DFT results

r2SCAN gives Rh7Si (space group Pmm2) a calculated VBM–CBM gap of 0.00 eV.

r2SCAN gives LaPdAg2In4 (space group R-3m) a calculated VBM–CBM gap of 0.00 eV.

HSE06 predicts that a (010)-oriented surface of ordered AlAs0.5Sb0.5 (space group Amm2) (8.1-Å-thick slab) has a calculated VBM–CBM gap of 0.00 eV.

HISS predicts that the (001) surface of CaCu2In (space group Pmma) (21.5 Å film) has a calculated VBM–CBM gap of 0.00 eV.

HSE03 gives a (010)-oriented surface of LaCo2Ga5 (space group Immm) (17.1-Å-thick slab) a calculated VBM–CBM gap of 0.00 eV.

v2-sregTM predicts that Ti4Co5Ir3 (space group Pm) has a calculated VBM–CBM gap of 0.00 eV.

PBEsol predicts that a (001)-oriented surface of Pt5Ni7 (space group C2/m) (11.0-Å-thick slab) has a calculated VBM–CBM gap of 0.00 eV.

optB88-vdW gives Ti2NbRu3 (space group P4/mmm) a calculated VBM–CBM gap of 0.00 eV.

r2SCAN+rVV10 gives a (100)-oriented surface of Ag3In (space group Pmmn) (9.4-Å-thick slab) a calculated VBM–CBM gap of 0.00 eV.

r2SCAN predicts that a (10-11)-oriented surface of D019 trititanium aluminide (16.8-Å-thick slab) has a calculated VBM–CBM gap of 0.00 eV. In the lab, bulk Ti3Al (P63/mmc) shows a band gap of 0 eV (metallic, no gap).

HSE12 predicts that In5As2P2Sb (space group P1) has a calculated VBM–CBM gap of 0.92 eV.

HISS predicts that a (100)-oriented surface of TiCo (space group Pnma) (5.2-Å-thick slab) has a calculated VBM–CBM gap of 0.00 eV. Experiment gives bulk TiCo (Pm-3m) a band gap of 0 eV (a metal, no gap).

HSEsol predicts that lithium zirconium oxide (space group Cmmm) has a calculated VBM–CBM gap of 5.06 eV. Experimentally, Li2ZrO3 (C2/c) has a smallest direct gap of 5.5 eV (powder, UV-vis diffuse reflectance).

PBEsol predicts that a (100)-oriented surface of ordered Ba0.5Sr0.5ZrO3 (space group I-42m) (5.8-Å-thick slab) has a calculated VBM–CBM gap of 3.75 eV.

r2SCAN+rVV10 gives a (010)-oriented surface of ZnBi2O4 (space group C2/m) (5.1-Å-thick slab) a calculated VBM–CBM gap of 2.05 eV.

HSE06 gives Cr2Mn3Al (space group P4/mmm) a calculated VBM–CBM gap of 0.00 eV.